{"compound": "cubic Ga6Sr4O12S", "space_group": "#217", "system": "(001) biaxial strain, ε = +2.25%", "method": "PBEsol", "calculated minimum direct band gap [eV]": 2.402}
{"compound": "VZrS2Se2", "space_group": "P-3m1", "system": "at 2 GPa", "method": "LDA", "remark": "doubtful: the average over energy may be far from the value at the Fermi level itself, and can even change the other way", "N(E) within ~0.2 eV of EF [states/eV per atom]": 0.433, "near-EF spin polarization [%]": 12.55}
{"compound": "orthorhombic Sn3Y", "space_group": "#63", "system": "under 2 GPa pressure", "method": "PBEsol", "θD^el [K]": 261.0, "observed": "Sn3Y (Pm-3m) at ambient pressure: Debye temperature 210 K (calorimetric)"}
{"compound": "MAX-phase InZr2N", "system": "(0001) biaxial strain, ε = -0.8%", "method": "r2SCAN", "lattice parameter a [Å]": 3.267, "unit-cell parameter c [Å]": 14.99, "D_calc [g/cm^3]": 7.460, "nearest-neighbor distance averaged over all atoms [Å]": 2.482, "minimum first-shell coordination distance d_min of N [Å]": 2.268, "d_max from N to its first coordination shell [Å]": 2.268, "observed": "unstrained InZr2N (MAX phase, P63/mmc): a = 3.27, c = 14.83 Å; unstrained InZr2N (hexagonal, P63/mmc): density 7.53 g/cm³ (X-ray density)"}
{"compound": "t-VLaO4", "system": "under uniaxial strain of -1% in the [100] direction", "method": "SOGGA", "volume [Å^3/atom]": 14.7, "observed": "unstrained VLaO4 (P21/c): volume 13.91 Å³/atom (diffraction)"}
{"compound": "trigonal Al2TeO6", "space_group": "#162", "system": "ε_biax = +3% in the (11-20) plane, all other strains zero", "method": "PBEsol", "CBM effective mass [mₑ]": 0.24}
{"compound": "cubic AlPtCuTi", "space_group": "#216", "method": "r2SCAN", "heat of formation [eV/atom]": -0.78}
{"compound": "trigonal VZrHfSe6", "space_group": "#149", "method": "HSE06", "largest single-site spin moment (m_max) [μ_B]": 1.765}
{"compound": "monoclinic ReMoTaSe6", "space_group": "#8", "method": "SevenNet-0+D3(BJ) (machine-learned potential)", "remark": "without LO-TO splitting", "top zone-centre optical mode [cm⁻¹]": 281}
{"compound": "monoclinic C20H18", "space_group": "#5", "system": "(001) biaxial strain, ε = +1.2%", "method": "r2SCAN+rVV10", "hole conductivity effective mass (directional harmonic mean) [mₑ]": 2.969, "strain energy [meV/atom]": 0.018, "mean in-plane stress (negative in compression) [GPa]": 0.090}
{"compound": "hexagonal PdBaP", "space_group": "#194", "method": "MACE-MPA-0 (machine-learned potential)", "bulk modulus K [GPa]": 67}
{"compound": "tetragonal Al5Ni4Pt", "space_group": "#83", "method": "EAM (force field)", "remark": "doubtful: it relaxed to a cell whose proportions differ from the given one's by over 8%", "lowest zone-center optical phonon frequency (negative if imaginary) [cm⁻¹]": -39.57}